Simulation summary

1. TiPtSi2 (space group #31), (100) facet, film thickness 8.0 Å: r2SCAN meta-GGA computed energy gap 0.00 eV
2. Ga3P2As (space group #12): HISS+SOC computed direct band gap 1.959 eV
3. Ga4N3P (space group R3m): r2SCAN meta-GGA length of lattice vector a 3.335 Å, c-axis lattice parameter 33.23 Å, ρ 5.479 g cm⁻³, average nearest-neighbor distance ⟨d_NN⟩ 1.991 Å, shortest interatomic contact 1.942 Å
4. Cs2NaScH6 (space group Fm-3m), (110) surface, 12.5 Å film: DFT (PBEsol) electron affinity 2.53 eV
5. V16ON (space group #65): GAM formation energy per atom -0.28 eV/atom
6. BaRu2BP (space group #107): HSE06 hybrid DFT (remark: doubtful: it includes the strain energy of another functional's geometry) formation energy per atom -0.76 eV/atom
7. Ni8Al (space group #139), (001) facet, film thickness 5.2 Å: optPBE-vdW workfunction 5.07 eV
8. NbGe2 (space group #181), (0001) facet, film thickness 11.3 Å: HSE12 electronic DOS in a window of about ±0.2 eV centered on the Fermi energy 0.486 states/eV per atom
9. CoPt3, film, in (111) orientation,, thickness of about 11 Å, with substitution of the outermost Co by Ti: HSE06 hybrid DFT magnetic moment 0.53 μ_B/atom
10. CaF2 (space group Pnma), Ga substituting for Ca, 1 in 8: GW (G0W0@r2SCAN) (remark: doubtful) computed largest gap near E_F 4.036 eV [measured: undoped CaF2 (Fm-3m): band gap 12.0 eV]
11. Zr2TiTe6 (space group #12), 2D sheet, 2L: rMS-RPBEl electronic DOS in a window of about ±0.2 eV centered on the Fermi energy 0.302 states/eV per atom
12. CaLaSe2 (space group #141), S on the Se site (SSe), 1 out of 16: optPBE-vdW electronic DOS in a window of about ±0.4 eV centered on the Fermi energy 0.441 states/eV per atom
13. Fe4Pt2Pd3 (space group #12): DFT-LDA magnetic moment 1.48 μ_B/atom
14. LaRh2NiGa4 (space group #166), (10-10) facet, film thickness 3.6 Å: r2SCAN meta-GGA electronic DOS in a window of about ±0.2 eV centered on the Fermi energy 0.412 states/eV per atom
15. ThFe2Ge2 (space group #139), Bi on the Ge site (BiGe), 1 out of 10: DFT (PBEsol) electronic DOS in a window of about ±0.4 eV centered on the Fermi energy 0.829 states/eV per atom
16. MgCu2SiSSe3 (space group Cm): DFT (PBEsol) bulk modulus B 72 GPa
17. La6AgGa (space group #12): DFT (PBEsol) length of lattice vector a 7.513 Å, lattice parameter b 7.514 Å, c-axis lattice parameter 9.254 Å
18. LaAgOSe (space group #129), Cd on the Ag site (CdAg), 1 out of 8: HSE06 hybrid DFT computed largest gap near E_F 1.760 eV, computed HOMO-LUMO energy gap ΔE_HL 0.000 eV
19. MgZn6Se7 (space group #160), neutral Zn vacancy (VZn) (site 3 of 6), vs. pure elements, 42 atoms/cell: PET-OMat-S+D3(BJ) (machine-learned potential) formation energy 3.01 eV
20. CoPdNi2 (space group #156), (11-20) facet, film thickness 7.7 Å: HSE06 hybrid DFT (remark: doubtful: the run may have ended in a false, metastable or unconverged electronic or spin state) magnetic moment 1.05 μ_B/atom
21. TaNb2Al9 (space group #12), (110) facet, film thickness 10.5 Å: optB88-vdW workfunction 3.83 eV
22. C15 TaCo2 (space group Fd-3m), Ti substituting for Co, 25% Ti: PBEsol+DMFT max. long-lived d moment (PM state) 0.159 μ_B, largest unscreened (instantaneous) d-shell local moment 1.615 μ_B
23. K2Na2HgAs2 (space group #166): HSE03 computed energy gap 1.14 eV
24. Zr6FeGa2 (space group #189), neutral antisite Fe on the Zr sublattice (FeZr) (14-fold site), vs. pure elements, 27 atoms/cell: r2SCAN+rVV10 (remark: doubtful: it includes the strain energy of another functional's geometry) formation energy 0.79 eV
25. Y3GeTe2 (space group #164): r2SCAN+SOC computed energy gap 0.00 eV
26. SnGe11 (space group #1), Al on the Ge site (AlGe) (site 9 of 11), 1 out of 33: r2SCAN meta-GGA substitution energy E_sub 0.10 eV
27. U2PN2 (space group #164), (10-11) facet, film thickness 11.6 Å: optPBE-vdW workfunction 2.65 eV
28. CaRuGa2 (space group #166), (11-20) facet, film thickness 8.4 Å: HSE06 hybrid DFT electronic DOS in a window of about ±0.2 eV centered on the Fermi energy 0.425 states/eV per atom
29. In4N2PSb (space group #38), Sn on the Sb site (SnSb), 1 out of 4: r2SCAN+SOC electronic DOS in a window of about ±0.4 eV centered on the Fermi energy 0.139 states/eV per atom
30. Ti5CrC2N4 (space group P1): PBEsol+DMFT max. long-lived d moment (PM state) 1.732 μ_B, largest unscreened (instantaneous) d-shell local moment 2.410 μ_B
31. SrCu, film, in (11-20) orientation,, approximately 8 Å thick: DFT-LDA workfunction 3.06 eV
32. Sr2Bi2O2S3 (space group #12): r2SCAN meta-GGA formation energy per atom -1.73 eV/atom